Calculated properties

monoclinic magnesium pyrophosphate (P21/c) by r²SCAN => E_form -2.8 eV/atom
WS2, doped with 10^17 cm⁻³ Ta, grown at 900 °C with anion share 0 by VASP (PBEsol with hybrid band edges) => base-10 logarithm of the hole concentration per cm³ 16.19, supersaturation in energy terms -1.51 eV
Si: the Si(001) surface with 1 F, 1 Si and 1 H added, structure 306ae6 by r²SCAN => energy referenced to the starting point -1.76 eV
tetragonal Ho2IrPt (P4/mmm) by GGA-PBEsol => E_form -1.0 eV/atom
orthorhombic PVZr (Pnma) by r2SCAN+rVV10 => total magnetic moment per atom 0.0 μB/atom
hexagonal CsO2Sc (P63/mmc) by r2SCAN+rVV10 => total magnetic moment per atom 0.0 μB/atom
hexagonal Pt3Y (P63/mmc) by r²SCAN => computed electronic band gap 0.0 eV
Ni Σ5(310) with B and Ta by our DFT code (PBE) => W_sep 4.55 J m-2, average segregation energy -1.13 eV per solute, solute embrittlement potency (EP) -0.616 eV per solute
AlInP2 on Ga3InAs4 at −0.6% strain, cation first, with Si–Si pairs by HSE06 with PBE spin-orbit shift and PBE potential alignment (remark: positive if it keeps its carrier in the second material) => valence-band offset ΔEv 1.07 eV, conduction band offset (CBO) 0.185 eV
orthorhombic AlGeO5Y (Pbam) by r²SCAN => hydrogenic donor ionization energy ED 72.16 meV, donor Bohr radius 8.7 angstrom, static relative permittivity εr screening a point charge 11.4
Si3O5(O2) (P1) by r²SCAN => total magnetic moment per atom 0.0 μB/atom
cubic GePtZr(110) surface (F-43m) by r2SCAN+rVV10 => semilocal IP 4.52 eV, EA (semi-local DFT) 3.16 eV
pyrite-type platinum diphosphide by HSE06+D3 => E_form -0.9 eV/atom
orthorhombic H5Na3Ni (Cmcm) by PET-MAD corrected by r2SCAN, by classical dynamics (remark: an upper limit) => log₁₀ of the hydrogen self-diffusion coefficient (or its upper limit) from molecular dynamics with a DFT-corrected interatomic potential at 600 K with 2% of H sites vacant -7.97 cm²/s, log₁₀ σ_H (ionic, 600 K, 2% of H sites vacant, value or upper limit) -2.82 log₁₀ of S/cm
phenakite-type lithium zinc vanadate by DD-r2SCANH with spin-orbit coupling => computed electronic band gap 6.6 eV
cubic Ba2HfO6Pb (Fm-3m) by r²SCAN => volume 15 Å³ per atom
tetragonal O16PbSi4Th3 (P-4m2) by r2SCAN+rVV10 => total magnetic moment per atom 0.0 μB/atom
trigonal lithium aluminum disulfide (P3m1) by HSE => computed electronic band gap 2.6 eV
orthorhombic Ba2Pt2Rh(010) surface (Cmce) by r²SCAN => surface formation energy 0.6 J m-2
Ba2NbO4 (I4/mmm) by r2SCAN+rVV10 => total magnetic moment per atom 0.0 μB/atom
ZrNbC2 (R-3m) by r²SCAN => ρ_calc 7.16 g/cm3, E_compound − E_competing phases -4 meV atom⁻¹, cohesive energy Ec 7.68 eV/atom, Fermi-level density of states 0.31 per eV per atom
rhombohedral Cd2Cl7Sb (R-3m) by r2SCAN+rVV10 => ρ_calc 2.82 g/cm3, E_compound − E_competing phases 76 meV atom⁻¹, cohesive energy Ec 2.69 eV/atom
CsGdO2 (R-3m) by r²SCAN => E_form -2.8 eV/atom
orthorhombic Ni5Sc3 (Cmmm) by r²SCAN => total magnetic moment per atom 0.0 μB/atom
GdNiGe (Pnma), (011) surface by RPBE => DFT-RPBE adsorption energy E_ads of C 2.91 eV
O_3c with Nb and Mg neighbors in HfO2 (Δμ(O) = −4.5 eV) by VASP (PBEsol, Makov-Payne) (remark: Fermi level 2 eV below the conduction edge) => E^f 3.04 eV
Al2O3: α-Al2O3 with 1 F and 2 O added, in charge state −1, structure 366182 by our DFT code (PBEsol) => energy referenced to the starting point -0.87 eV
geikielite (MgTiO3) (R-3) by r2SCAN+rVV10 => volume 10 Å³ per atom [measured: volume = 10.25 Å³/atom (diffraction)]
tetragonal HfKLaO4 (P4/nmm) by r²SCAN => ρ_calc 6.16 g/cm3, E_compound − E_competing phases 14 meV atom⁻¹, cohesive energy Ec 6.55 eV/atom
tetragonal ErNi2Sn2 (P4/nmm) by r²SCAN (remark: 4f moments left out) => total magnetic moment per atom 0.0 μB/atom
La3W2N6 (I4/mmm) by r²SCAN => volume 15 Å³ per atom
B2 PdSc by r²SCAN => total magnetic moment per atom 0.0 μB/atom